Lattice constant c, by material and method

GeBi6Te10 (R-3m): expt.: 101.911 Å (trigonal, XRD); 101.918 Å (300 K, powder XRD); 101.874 Å (trigonal, 92 K); 102.01 Å (trigonal) | calculated: r2SCAN+D3(BJ) 104.8 Å
Zn2In2S5 (R3m): expt.: 46.27 Å (IIIa, 300 K) | calculated: GGA-PBE 46.35 Å; GGA-PBEsol 45.29 Å; PBE0 45.73 Å
MgTmSn (I4/mmm): expt.: 15.718 Å (powder X-ray diffraction) | calculated: GGA-PBEsol 15.97 Å
Y2C (R-3m): expt.: 17.96 Å (CdCl2 type, rhombohedral); 17.964 Å (diffraction); 17.965 Å | calculated: GGA-PBEsol 18.27 Å
EuAgSeF (P4/nmm): expt.: 9.218 Å (293 K, diffraction); 9.218 Å (powder, Rietveld refinement) | calculated: GGA-PBEsol 9.108 Å
corundum-type Mg4Nb2O9: expt.: 14.028 Å (diffraction) | calculated: HSE 13.98 Å; GGA-PBE 14.15 Å; LDA 13.83 Å
Mg2Y Laves phase: expt.: 9.752 Å (MgZn2 type); 9.74 Å (diffraction); 9.8 Å (MgZn2 type) | calculated: r²SCAN 9.854 Å; GGA-PBEsol 9.736 Å
LaS2 (P4/nmm): expt.: 8.176 Å (Cu2Sb type); 8.19 Å (tetragonal (pseudocubic)) | calculated: GGA-PBEsol 8.188 Å
ScCuGe (P-62m): expt.: 3.972 Å (Guinier powder X-ray diffraction) | calculated: r²SCAN 3.961 Å
Ba7F12Cl2 (P-6): expt.: 4.175 Å (single crystal, 294 K, single-crystal X-ray diffraction) | calculated: HSE 4.184 Å; r²SCAN 4.167 Å
2H-PbI2: expt.: 6.979 Å (2H) | calculated: PBE+D3(BJ) 6.973 Å; r2SCAN+D3(BJ) 7.085 Å; r2SCAN+rVV10 7.066 Å
6H-perovskite Ba3MgSb2O9: expt.: 14.409 Å (diffraction) | calculated: GGA-PBEsol 14.44 Å; GGA-PBE 14.64 Å; r²SCAN 14.46 Å
RuTlF6 (R-3): expt.: 7.74 Å (powder XRD) | calculated: r²SCAN 15.47 Å
melilite-type Sr2MgSi2O7: expt.: 5.164 Å (295 K, powder XRD); 5.164 Å (powder X-ray diffraction) | calculated: LDA 5.071 Å; r²SCAN 5.163 Å; PBE0 5.172 Å
SrRu2O6 (P-31m): expt.: 5.23 Å (293 K, X-ray powder diffraction); 5.222 Å (7.5 K, neutron powder diffraction); 5.235 Å (295 K, powder diffraction) | calculated: r²SCAN 5.113 Å
Lu2Si2O7 (P43212): expt.: 11.954 Å (293 K, diffraction) | calculated: r²SCAN 11.95 Å